formula	symmetry	system	functional	remark	result	experiment
ordered InAs0.5Sb0.5	No. 25	-	PBEsol	-	DOS near EF (about ±0.2 eV) 0.397 states/eV per atom	-
Na2NiCl4	No. 141	biaxially strained by +3% in the (001) plane	PBEsol	doubtful: the average over energy may be far from the value at the Fermi level itself, and can even change the other way	DOS near EF (about ±0.4 eV) 0.493 states/eV per atom	-
wurtzite MgTe	P63mc	-	vdW-DF-cx	-	volume 34 A^3/atom	volume 33.00 Å³/atom (diffraction)
NbSiO4	No. 109	-	PBEsol	-	E_f -2.6 eV/atom	-
ordered W0.5Mo0.5SSe	No. 187	-	LDA	-	direction-averaged hole mass mh (harmonic mean) 0.751 m0	-
LiBi	No. 123	-	optB88-vdW	-	bulk elastic modulus 34 GPa	-
ordered Sc0.5Al0.5N	No. 156	external pressure of 5 GPa	PBE0	-	calculated E_gap 5.5 eV	-
CaHgSn2	P4/mmm	-	PBE	doubtful	mean carrier speed at the Fermi energy 6.618 10⁵ m/s	-
Ga3Al2P3Bi2	R3m	-	MACE-MPA-0 (machine-learned potential)	-	elastic stiffness constant C44 20.47 GPa	-
FeIr3	No. 221	-	CHGNet 0.3.0 (machine-learned potential)	not the ground state	frequency of the lowest Γ-point optical mode (negative values denote imaginary frequencies) -40.87 cm^-1	-
CsCl-type AuZn	-	-	BLYP	-	DOS near EF (about ±0.2 eV) 0.238 states/eV per atom; mean carrier speed at the Fermi energy 15.89 10⁵ m/s	-
ordered MoS0.5Te1.5	No. 44	biaxially strained by -1% in the (010) plane	r2SCAN+rVV10	-	maximum first-shell Te–neighbour separation r_max 2.733 Å; perpendicular strain ε⊥ along the (010) normal 0.552 %	-
L12 LaPb3	-	-	PET-OMAD-S (machine-learned potential)	-	volume 30 A^3/atom	volume 29.52 Å³/atom (diffraction)
ordered CoGe0.25Si0.75	No. 146	[11-20] axis strained uniaxially by +2%	LDA	-	strain-induced change in total energy 3.862 meV/atom; uniaxial stress (+ tensile, − compressive) 5.753 GPa	-
ordered Ga0.4Al0.6Sb0.8As0.2	No. 44	-	PBEsol	-	volume 28 A^3/atom	-
Ta3Nb2VN6	No. 143	-	MACE-MPA-0 (machine-learned potential)	-	bulk elastic modulus 259 GPa	-
zinc metasilicate	No. 155	biaxially strained by +1% in the (0001) plane	rigid-ion Morse (force field)	-	volume 9 A^3/atom	unstrained ZnSiO3 (C2/c): volume 11.05 Å³/atom (diffraction)
AuSn8Sb	C222	-1.5% biaxial strain in the (001) plane	PBE	-	a 6.568 Å; lattice parameter b 12.32 Å; c 6.910 Å; mass density 7.533 g/cm^3; mean nearest-neighbour distance 2.941 Å; min. Au–1NN distance 2.906 Å	-
titanium(IV) oxide-II	-	-	PBEsol	doubtful: it includes the strain energy of another functional's geometry	E_f -3.1 eV/atom	TiO2 (phase not stated): formation enthalpy -944.7 kJ/mol (298 K)
In3PAsSb	Imm2	-	PBE	-	maximum first-shell Sb–neighbour separation r_max 2.820 Å	-
cubic boron nitride	-	-	GFN1-xTB (tight binding)	-	bulk elastic modulus 390 GPa	bulk modulus 400 GPa (zinc blende, Brillouin scattering)
K2NiO2	No. 139	biaxially strained by -3.6% in the (001) plane	PW91	without LO-TO splitting	highest-frequency Γ mode without LO–TO splitting 793 cm^-1	-
scandium orthoniobate	No. 115	using the YNbO4 cell parameters	PBEsol	doubtful	direction-averaged hole mass mh (harmonic mean) 1.761 m0	-
CdAl2SnO6	No. 187	-	LDA	-	E_f -1.9 eV/atom	-